Computed values

1. VMg2O4 in No. 8: r2SCAN, harmonic lowest optical phonon frequency ω_opt(Γ) in r2SCAN (< 0 if imaginary) 103 1/cm, r2SCAN maximum zone-center phonon frequency without the nonanalytic correction 1088 1/cm, DFT (r2SCAN) frequency of the lowest-lying period-doubling lattice mode (imaginary taken as negative) 35 1/cm, max. imag. phonon freq. (r2SCAN, listed as negative, 0 if none) 0 1/cm, r²SCAN maximum phonon frequency ω_max 1088 1/cm, average phonon frequency (r2SCAN) 398 1/cm
2. SnGeS3 in No. 11: r2SCAN+rVV10, harmonic lowest optical phonon frequency ω_opt(Γ) in r2SCAN (< 0 if imaginary) 31 1/cm, r2SCAN maximum zone-center phonon frequency without the nonanalytic correction 421 1/cm, DFT (r2SCAN) frequency of the lowest-lying period-doubling lattice mode (imaginary taken as negative) 8 1/cm, max. imag. phonon freq. (r2SCAN, listed as negative, 0 if none) 0 1/cm, r²SCAN maximum phonon frequency ω_max 428 1/cm, average phonon frequency (r2SCAN) 202 1/cm; vs measured: SnGeS3 (P21/c): highest zone-centre phonon = 432 cm⁻¹ (single crystal, 4.2 K, unpolarised Raman scattering)
3. defect chalcopyrite ZnGa2S4 in I-4: r2SCAN, harmonic lowest optical phonon frequency ω_opt(Γ) in r2SCAN (< 0 if imaginary) 110 1/cm, r2SCAN maximum zone-center phonon frequency without the nonanalytic correction 366 1/cm, DFT (r2SCAN) frequency of the lowest-lying period-doubling lattice mode (imaginary taken as negative) 63 1/cm, max. imag. phonon freq. (r2SCAN, listed as negative, 0 if none) 0 1/cm, r²SCAN maximum phonon frequency ω_max 396 1/cm, average phonon frequency (r2SCAN) 228 1/cm
4. BaTe in Pm-3m: r2SCAN+rVV10, harmonic lowest optical phonon frequency ω_opt(Γ) in r2SCAN (< 0 if imaginary) 74 1/cm, r2SCAN maximum zone-center phonon frequency without the nonanalytic correction 74 1/cm, DFT (r2SCAN) frequency of the lowest-lying period-doubling lattice mode (imaginary taken as negative) 30 1/cm, max. imag. phonon freq. (r2SCAN, listed as negative, 0 if none) 0 1/cm, r²SCAN maximum phonon frequency ω_max 133 1/cm, average phonon frequency (r2SCAN) 74 1/cm
5. MnTa in No. 221: r2SCAN, harmonic lowest optical phonon frequency ω_opt(Γ) in r2SCAN (< 0 if imaginary) 234 1/cm, r2SCAN maximum zone-center phonon frequency without the nonanalytic correction 234 1/cm, DFT (r2SCAN) frequency of the lowest-lying period-doubling lattice mode (imaginary taken as negative) 103 1/cm, max. imag. phonon freq. (r2SCAN, listed as negative, 0 if none) 0 1/cm, r²SCAN maximum phonon frequency ω_max 314 1/cm, average phonon frequency (r2SCAN) 208 1/cm
6. Cd2Na2OTe2 in No. 139: r2SCAN, harmonic lowest optical phonon frequency ω_opt(Γ) in r2SCAN (< 0 if imaginary) 45 1/cm, r2SCAN maximum zone-center phonon frequency without the nonanalytic correction 338 1/cm, DFT (r2SCAN) frequency of the lowest-lying period-doubling lattice mode (imaginary taken as negative) 21 1/cm, max. imag. phonon freq. (r2SCAN, listed as negative, 0 if none) 0 1/cm, r²SCAN maximum phonon frequency ω_max 387 1/cm, average phonon frequency (r2SCAN) 132 1/cm
7. beryllium molybdate (BeMoO4) in No. 2: r2SCAN+rVV10, harmonic lowest optical phonon frequency ω_opt(Γ) in r2SCAN (< 0 if imaginary) 71 1/cm, r2SCAN maximum zone-center phonon frequency without the nonanalytic correction 986 1/cm, DFT (r2SCAN) frequency of the lowest-lying period-doubling lattice mode (imaginary taken as negative) 37 1/cm, max. imag. phonon freq. (r2SCAN, listed as negative, 0 if none) 0 1/cm, r²SCAN maximum phonon frequency ω_max 1050 1/cm, average phonon frequency (r2SCAN) 477 1/cm
8. La2AgIn in Fm-3m: r2SCAN, harmonic lowest optical phonon frequency ω_opt(Γ) in r2SCAN (< 0 if imaginary) 50 1/cm, r2SCAN maximum zone-center phonon frequency without the nonanalytic correction 111 1/cm, DFT (r2SCAN) frequency of the lowest-lying period-doubling lattice mode (imaginary taken as negative) -24 1/cm, max. imag. phonon freq. (r2SCAN, listed as negative, 0 if none) -24 1/cm, r²SCAN maximum phonon frequency ω_max 122 1/cm
9. K5RbSi6B18 in No. 156: r2SCAN, harmonic lowest optical phonon frequency ω_opt(Γ) in r2SCAN (< 0 if imaginary) 90 1/cm, r2SCAN maximum zone-center phonon frequency without the nonanalytic correction 1031 1/cm, DFT (r2SCAN) frequency of the lowest-lying period-doubling lattice mode (imaginary taken as negative) 49 1/cm, max. imag. phonon freq. (r2SCAN, listed as negative, 0 if none) 0 1/cm, r²SCAN maximum phonon frequency ω_max 1031 1/cm, average phonon frequency (r2SCAN) 493 1/cm
10. nitinol (TiNi) in No. 157: r2SCAN, harmonic lowest optical phonon frequency ω_opt(Γ) in r2SCAN (< 0 if imaginary) 78 1/cm, r2SCAN maximum zone-center phonon frequency without the nonanalytic correction 273 1/cm, DFT (r2SCAN) frequency of the lowest-lying period-doubling lattice mode (imaginary taken as negative) 14 1/cm, max. imag. phonon freq. (r2SCAN, listed as negative, 0 if none) 0 1/cm, r²SCAN maximum phonon frequency ω_max 306 1/cm, average phonon frequency (r2SCAN) 176 1/cm
11. calcium scandate (CaSc2O4) in No. 62: r2SCAN, harmonic lowest optical phonon frequency ω_opt(Γ) in r2SCAN (< 0 if imaginary) 106 1/cm, r2SCAN maximum zone-center phonon frequency without the nonanalytic correction 693 1/cm, DFT (r2SCAN) frequency of the lowest-lying period-doubling lattice mode (imaginary taken as negative) 66 1/cm, max. imag. phonon freq. (r2SCAN, listed as negative, 0 if none) 0 1/cm, r²SCAN maximum phonon frequency ω_max 716 1/cm, average phonon frequency (r2SCAN) 349 1/cm
12. Ni3CoO4 in I4/mmm: harmonic phonons (r2SCAN, with PBEsol+U's Born charges) lowest optical phonon frequency ω_opt(Γ) in r2SCAN (< 0 if imaginary) 167 1/cm, r2SCAN maximum zone-center phonon frequency without the nonanalytic correction 456 1/cm, DFT (r2SCAN) frequency of the lowest-lying period-doubling lattice mode (imaginary taken as negative) 118 1/cm, max. imag. phonon freq. (r2SCAN, listed as negative, 0 if none) 0 1/cm, r²SCAN maximum phonon frequency ω_max 572 1/cm, average phonon frequency (r2SCAN) 307 1/cm
13. CuThAsSe in No. 14, element: Cu: r2SCAN, harmonic lowest optical phonon frequency ω_opt(Γ) in r2SCAN (< 0 if imaginary) 67 1/cm, r2SCAN maximum zone-center phonon frequency without the nonanalytic correction 220 1/cm, DFT (r2SCAN) frequency of the lowest-lying period-doubling lattice mode (imaginary taken as negative) 42 1/cm, max. imag. phonon freq. (r2SCAN, listed as negative, 0 if none) 0 1/cm, r²SCAN maximum phonon frequency ω_max 223 1/cm, average phonon frequency (r2SCAN) 133 1/cm
14. scandium oxybromide (ScOBr) in No. 166: r2SCAN+D4, harmonic lowest optical phonon frequency ω_opt(Γ) in r2SCAN (< 0 if imaginary) 83 1/cm, r2SCAN maximum zone-center phonon frequency without the nonanalytic correction 570 1/cm, DFT (r2SCAN) frequency of the lowest-lying period-doubling lattice mode (imaginary taken as negative) 15 1/cm, max. imag. phonon freq. (r2SCAN, listed as negative, 0 if none) 0 1/cm, r²SCAN maximum phonon frequency ω_max 644 1/cm, average phonon frequency (r2SCAN) 276 1/cm
15. Zn3MgS4 in No. 139: r2SCAN, harmonic lowest optical phonon frequency ω_opt(Γ) in r2SCAN (< 0 if imaginary) 53 1/cm, r2SCAN maximum zone-center phonon frequency without the nonanalytic correction 314 1/cm, DFT (r2SCAN) frequency of the lowest-lying period-doubling lattice mode (imaginary taken as negative) -119 1/cm, max. imag. phonon freq. (r2SCAN, listed as negative, 0 if none) -119 1/cm, r²SCAN maximum phonon frequency ω_max 327 1/cm
16. aluminum phosphate (AlPO4) in No. 62: r2SCAN, harmonic lowest optical phonon frequency ω_opt(Γ) in r2SCAN (< 0 if imaginary) 99 1/cm, r2SCAN maximum zone-center phonon frequency without the nonanalytic correction 1275 1/cm, DFT (r2SCAN) frequency of the lowest-lying period-doubling lattice mode (imaginary taken as negative) 74 1/cm, max. imag. phonon freq. (r2SCAN, listed as negative, 0 if none) 0 1/cm, r²SCAN maximum phonon frequency ω_max 1284 1/cm, average phonon frequency (r2SCAN) 552 1/cm
17. LuCo2Tl in Pmma: r2SCAN, harmonic lowest optical phonon frequency ω_opt(Γ) in r2SCAN (< 0 if imaginary) -75 1/cm, r2SCAN maximum zone-center phonon frequency without the nonanalytic correction 285 1/cm, DFT (r2SCAN) frequency of the lowest-lying period-doubling lattice mode (imaginary taken as negative) -76 1/cm, max. imag. phonon freq. (r2SCAN, listed as negative, 0 if none) -76 1/cm, r²SCAN maximum phonon frequency ω_max 291 1/cm
18. Al2O5C in No. 2: r2SCAN+rVV10, harmonic lowest optical phonon frequency ω_opt(Γ) in r2SCAN (< 0 if imaginary) 159 1/cm, r2SCAN maximum zone-center phonon frequency without the nonanalytic correction 1585 1/cm, DFT (r2SCAN) frequency of the lowest-lying period-doubling lattice mode (imaginary taken as negative) 57 1/cm, max. imag. phonon freq. (r2SCAN, listed as negative, 0 if none) 0 1/cm, r²SCAN maximum phonon frequency ω_max 1684 1/cm, average phonon frequency (r2SCAN) 587 1/cm
19. cobalt monoboride (CoB) in No. 62: r2SCAN, harmonic lowest optical phonon frequency ω_opt(Γ) in r2SCAN (< 0 if imaginary) 202 1/cm, r2SCAN maximum zone-center phonon frequency without the nonanalytic correction 735 1/cm, DFT (r2SCAN) frequency of the lowest-lying period-doubling lattice mode (imaginary taken as negative) 137 1/cm, max. imag. phonon freq. (r2SCAN, listed as negative, 0 if none) 0 1/cm, r²SCAN maximum phonon frequency ω_max 789 1/cm, average phonon frequency (r2SCAN) 418 1/cm
20. anti-CdI2-type dititanium oxide: r2SCAN, harmonic lowest optical phonon frequency ω_opt(Γ) in r2SCAN (< 0 if imaginary) 171 1/cm, r2SCAN maximum zone-center phonon frequency without the nonanalytic correction 498 1/cm, DFT (r2SCAN) frequency of the lowest-lying period-doubling lattice mode (imaginary taken as negative) 133 1/cm, max. imag. phonon freq. (r2SCAN, listed as negative, 0 if none) 0 1/cm, r²SCAN maximum phonon frequency ω_max 524 1/cm, average phonon frequency (r2SCAN) 311 1/cm
21. MgDy2S4 in No. 36: r2SCAN, harmonic lowest optical phonon frequency ω_opt(Γ) in r2SCAN (< 0 if imaginary) 41 1/cm, r2SCAN maximum zone-center phonon frequency without the nonanalytic correction 335 1/cm, DFT (r2SCAN) frequency of the lowest-lying period-doubling lattice mode (imaginary taken as negative) 27 1/cm, max. imag. phonon freq. (r2SCAN, listed as negative, 0 if none) 0 1/cm, r²SCAN maximum phonon frequency ω_max 359 1/cm, average phonon frequency (r2SCAN) 195 1/cm
22. selenium dioxide (SeO2) in No. 66: r2SCAN+rVV10, harmonic lowest optical phonon frequency ω_opt(Γ) in r2SCAN (< 0 if imaginary) 17 1/cm, r2SCAN maximum zone-center phonon frequency without the nonanalytic correction 960 1/cm, DFT (r2SCAN) frequency of the lowest-lying period-doubling lattice mode (imaginary taken as negative) 4 1/cm, r²SCAN maximum phonon frequency ω_max 961 1/cm
23. Al12La5 in No. 119: r2SCAN, harmonic lowest optical phonon frequency ω_opt(Γ) in r2SCAN (< 0 if imaginary) 53 1/cm, r2SCAN maximum zone-center phonon frequency without the nonanalytic correction 397 1/cm, DFT (r2SCAN) frequency of the lowest-lying period-doubling lattice mode (imaginary taken as negative) 28 1/cm, max. imag. phonon freq. (r2SCAN, listed as negative, 0 if none) 0 1/cm, r²SCAN maximum phonon frequency ω_max 397 1/cm, average phonon frequency (r2SCAN) 193 1/cm
24. rock-salt thorium monocarbide in No. 225: r2SCAN, harmonic lowest optical phonon frequency ω_opt(Γ) in r2SCAN (< 0 if imaginary) 114 1/cm, r2SCAN maximum zone-center phonon frequency without the nonanalytic correction 114 1/cm, DFT (r2SCAN) frequency of the lowest-lying period-doubling lattice mode (imaginary taken as negative) 82 1/cm, max. imag. phonon freq. (r2SCAN, listed as negative, 0 if none) 0 1/cm, r²SCAN maximum phonon frequency ω_max 504 1/cm, average phonon frequency (r2SCAN) 202 1/cm